Calculated properties

FePt3Ni4 [No. 71] | DFT-LDA | density of states within about 0.2 eV of the Fermi level 1.244 states/eV per atom | spin polarisation near the Fermi level -51.52 % | largest spin moment on one atom 2.991 μB
Mn5S6 [No. 163] | r2SCAN meta-GGA (remark: not the ground state) | density 3.865 g/cm³ | mean distance to the nearest neighbour 2.506 Å | lattice constant a 6.248 Å | lattice constant c 11.87 Å | mean distance from the Mn site to its 6 nearest neighbours 2.541 Å
CaZnAs [C2/m] | GGA-PBEsol | transverse speed of sound in a polycrystal 2.441 km/s | elastic Debye temperature 289.3 K
TaNbW6 [No. 65] | PET-OMAD-S (machine-learned potential) | volume 16.1 Å³/atom
RbCoSe2 [No. 15] | GGA-PBEsol | mean distance from the Co site to its 4 nearest neighbours 2.265 Å
BiInCl6 [No. 148] | GGA-PBEsol | shear modulus (Hill average) 14.23 GPa | Young's modulus (Hill average) 35.52 GPa | elastic constant C11 38.72 GPa | elastic constant C12 9.52 GPa | elastic constant C13 18.51 GPa
C22H4F8O2 [No. 2], pressurized to 2 GPa | r2SCAN+D3(BJ) | computed smallest direct gap 1.995 eV
CdMnAu2 [No. 225] | WC | density of states within about 0.2 eV of the Fermi level 0.451 states/eV per atom | mean Fermi velocity 8.063 10⁵ m/s | spin polarisation near the Fermi level -35.10 % | largest spin moment on one atom 3.803 μB
C8H7BrSe2 [No. 2] | TASK | computed band gap 1.31 eV
TlSeO2F [No. 11], keeping the KSeO2F lattice | PBEsol0 | computed smallest direct gap 4.376 eV
Mo3Pt3Co2 [No. 25], +1.5% [001]/[100] shear strain | GGA-PBEsol | density of states within about 0.2 eV of the Fermi level 0.986 states/eV per atom | spin polarisation near the Fermi level -20.18 % | largest spin moment on one atom 1.399 μB | energy relative to the unstrained cell 1.101 meV/atom | shear stress 1.685 GPa
tantalum mononitride [No. 186] | PET-MAD-S 1.6 (machine-learned potential) | volume 12.9 Å³/atom; vs experimental value: TaN (P6/mmm): volume = 11.31 Å³/atom (diffraction)
LaInGeN2O2 [No. 156], keeping the LaYGeN2O2 lattice | DD-RSH-CAM | computed band gap 2.12 eV
TbV4Ge2 [No. 136] | GGA-PBE | volume 16.7 Å³/atom
W2Mo8AlNi [No. 2] | HISS+SOC | computed band gap 0.00 eV
MgSnCl6 [No. 149] | GGA-PBEsol | mean electron mass 0.36 m_e